Calculated properties

Calculations on ordered Ge0.5Si2.5N4 [I-4] with DFT (PBE) yield a lattice parameter along the a axis of 6.539 Å and a lattice parameter c of 6.589 Å.
With PBE+D3(BJ), we obtain for Bi2O2ClBr [P21/m] an atomic volume of 19.8 A^3/atom.
With DFT (PBEsol), we obtain for a gallium-for-nickel substitution in Fe2CoNi2 [I4/mmm] (site fraction 1/10) a lattice parameter along the a axis of 2.476 Å, a lattice parameter c of 17.55 Å, a mean dopant–neighbour distance over the 12 closest atoms of 2.508 Å and a relative change in volume per atom of 0.900 %.
Calculations on a neutral Ru-on-Lu antisite in LuRu2Si2 [I4/mmm] (25-atom cell) with DFT (PBEsol) yield a DOS within ~0.4 eV of EF of 0.522 states/eV per atom.
Calculations on a neutral Mg interstitial in h-MgO [P63/mmc] (32-atom cell) with DFT (PBE) yield a maximum atomic displacement in the host lattice of 0.201 Å.
Calculations on the (110) facet of L10 CoNi [P4/mmm] (film thickness 6.9 Å) with DFT-LDA yield a γ_surf of 3.40 J/m².
Calculations on the (100) surface of CuBiOTe [P4/nmm] (6.0 Å film) with r²SCAN+rVV10 yield an electron work function of 3.67 eV.
With PET-OMat-S (machine-learned potential), we obtain for ZrSiC2 [R3m] (remark: doubtful: the cell is unstable against strain in DFT) an elastic constant C44 of 22.46 GPa, a Poisson's ratio (Hill) of 0.342, a longitudinal sound speed in the polycrystalline material of 7.156 km/s, a S-wave velocity of the polycrystalline material of 3.508 km/s and a θD from the mean sound velocity of 492.1 K.
Calculations on Ge2SbGaTe2Se3 [P3m1] with rVV10 yield a ΔHf of -0.20 eV atom⁻¹.
Calculations on FeCo3 [C2/c] with AM05 (remark: doubtful: it includes the strain energy of another functional's geometry) yield a ΔHf of 0.03 eV atom⁻¹.
With DFT-LDA, we obtain for a sheet of 2H-WS2 [P63/mmc] (1 layer) a cleavage energy Ecl of 0.30 J/m².
Calculations on Hf2ZrSi3N8 [P1] with r2SCAN meta-GGA yield an orientationally averaged electronic relative permittivity εr,∞ of 6.207 and a direction-averaged n(0) of 2.491.
With DFT (PBE), we obtain for a neutral indium-on-phosphorus antisite defect in In2Ga2PAs3 [Pmm2] (simulation box of 32 atoms) an average nearest-neighbor outward relaxation at the defect site of 0.196 Å and a maximum atomic displacement in the host lattice of 0.257 Å.
With SevenNet-l3i5 (machine-learned potential), we obtain for the (010) surface of NaLiAl2O4 [C2/m] (4.3 Å film) a γ_surf of 1.72 J/m².
With vdW-DF2, we obtain for the (100) facet of IrPtGeSi [Pmn21] (film thickness 7.2 Å) an electron work function of 4.83 eV.
Calculations on the (110) facet of rutile GeO2 [P42/mnm] (film thickness 9.4 Å) with DFT (PBEsol) yield an ionisation energy of 7.66 eV.
Calculations on a neutral O interstitial in LiFeP [P4/nmm] (24-atom cell) with PBE+U (remark: doubtful: the average over energy may be far from the value at the Fermi level itself, and can even change the other way) yield a DOS within ~0.4 eV of EF of 0.316 states/eV per atom.
Calculations on MgAs2O6 [C2/m] with DFT (PBEsol) yield an orientationally averaged electronic relative permittivity εr,∞ of 3.533 and a direction-averaged n(0) of 1.879.
Calculations on a neutral N vacancy (next to 3 Al and 1 Sc) in ScAl3N4 [Pmm2] (32-atom cell, from the pure elements) with DFT (PBE) yield an energy of formation of 4.57 eV.
Calculations on the (11-20) surface of MgZnO2 [R3m] (4.8 Å film) with r2SCAN meta-GGA yield an electron affinity of 3.12 eV.
With DFT (PBEsol), we obtain for the (010) facet of Ta2O5 [Cmmm] (film thickness 13.0 Å) an electron affinity of 4.75 eV. As measured, Ta2O5 (phase not stated) has an electron affinity of 3.3 eV.
Calculations on the (11-20) facet of Cs2PdC2 [P-3m1] (film thickness 5.7 Å) with DFT (PBE) yield an electron affinity of 0.70 eV.
With r2SCAN meta-GGA, we obtain for Na3Au [Fm-3m] a D_calc of 4.645 g/cc, a mean distance to the closest neighbouring atom of 3.137 Å, a lattice parameter along the a axis of 7.245 Å, a mean bond length at the Au site for 8-fold coordination of 3.137 Å and a mean bond length at the Na site for 8-fold coordination of 3.137 Å.
Calculations on a neutral missing tellurium atom (site 2 of 4) in MgCd4STe4 [Cm] (30-atom cell, chemical potentials of the pure elements) with DFT (PBE) yield an energy of formation of 2.52 eV.
Calculations on a neutral Br vacancy in PbSbO2Br [I4mm] (25-atom cell) with DFT-LDA yield a calculated width of the largest electronic gap close to EF of 1.182 eV and a calculated occupied-unoccupied gap of 0.000 eV. Experiment gives undoped PbSbO2Br (alloy, I4/mmm) a band gap of 2.67 eV (UV/Vis diffuse reflectance).
With rev-vdW-DF2, we obtain for an indium-for-molybdenum substitution (site 1 of 4) in Mo4SSeTe6 [Pm] (site fraction 1/8) a lattice parameter along the a axis of 5.963 Å, a b-axis length of 3.451 Å, a lattice parameter c of 14.31 Å, a mean dopant–neighbour distance over the 6 closest atoms of 2.977 Å and a relative change in volume per atom of 3.775 %.
Calculations on a sheet of ordered SnS1.5Se0.5 [Cm] (layer count 1) with r²SCAN+D3(BJ) (remark: doubtful) yield an ionisation energy of 6.59 eV.
With DFT (PBE), we obtain for a neutral S vacancy (site 2 of 2) in 4H-ZnS [P63mc] (under +2.4% of biaxial strain in the (0001) plane, 32-atom cell) an average nearest-neighbor outward relaxation at the defect site of -0.086 Å and a maximum atomic displacement in the host lattice of 0.663 Å.
Calculations on a neutral missing silicon atom (site 1 of 4) in ordered PtGe0.375Si0.625 [Pm] (simulation box of 32 atoms) with r2SCAN meta-GGA yield a DOS within ~0.4 eV of EF of 0.231 states/eV per atom.
Calculations on Mn2PtNi [Pmmm] with DFT-LDA (remark: doubtful; without LO-TO splitting) yield a highest-frequency Γ mode without LO–TO splitting of 295 1/cm.
Calculations on the (100) surface of AgPt3Au2 [C2] (9.3 Å film) with r2SCAN meta-GGA yield a γ_surf of 1.21 J/m².
With DFT (PBEsol), we obtain for a (110) film of ScAg (thickness ≈ 10 Å, Zn substituted for the outermost Sc) a calculated VBM–CBM gap of 0.00 eV.